First-principles data

Crystal, Symmetry, System, Theory, Remark, Result, measured
Co2PtPdSi2, "P-4m2, #115", -, GGA-PBEsol, -, volume 13.5 Å³ per atom, -
Cu2ZnSiSSe3, Cm, "In substituting for Zn, 1 in 4", r²SCAN, -, substitution energy 1.35 eV, -
TiSiO4, P63mc, "neutral Ti vacancy, 36-atom cell", mBEEF, -, net spin moment of the cell 3.999 μB; largest spin moment on one atom 0.748 μB, -
epsilon-indium monoselenide, "P-6m2, #187", "free-standing 2D crystal, 2 layers", rev-vdW-DF2, -, electron affinity 4.93 eV, "InSe (layered, R3m): electron affinity = 4.45 eV (few layers)"
La2RhSn4, Amm2, "(010) surface, 9.2 Å film", GGA-PBEsol, -, mean distance to the nearest neighbour 2.800 Å; distance between the film's outermost nuclei 8.071 Å; shortest distance between two atoms 2.530 Å, -
Nb3Mo4, R-3, "Ta substituting for Nb, 1 in 12", r²SCAN, -, lattice constant a 12.01 Å; lattice constant c 5.558 Å; mean distance from the doped site to its 8 nearest neighbours 2.785 Å; change in volume per atom -0.020 %, -
MgV2O4, "I41/amd, #141", -, r2SCAN+D3(BJ), not the ground state, density of states within about 0.4 eV of the Fermi level 0.510 states/eV per atom; spin polarisation near the Fermi level 99.38 %; largest spin moment on one atom 1.642 μB, "ordered moment = 0.7 μB (for V, neutron diffraction)"
TiWMn4, "F-43m, #216", "Mg_Ti center, 1 in 4", r²SCAN, -, lattice constant a 6.647 Å; mean distance from the doped site to its 16 nearest neighbours 2.779 Å; change in volume per atom 0.056 %, -
MgPtPd2, "P4/mmm, #123", "Zn_Pd center, 1 in 16", HSE03, -, density of states within about 0.4 eV of the Fermi level 0.580 states/eV per atom, -
ScZrBi(100), "P4/nmm, #129", 10.6 Å film, r²SCAN, -, density of states within about 0.2 eV of the Fermi level 1.034 states/eV per atom, -
ScCoFeGe2(100), "I-4m2, #119", 3.9 Å film, r²SCAN, -, theoretical band gap 0.00 eV, -
Y3CuAl3, "P-1, #2", "Ga_Al center (next to 2 Al), 1 in 12", LDA, doubtful: it includes the strain energy of another functional's geometry, substitution energy -0.66 eV, -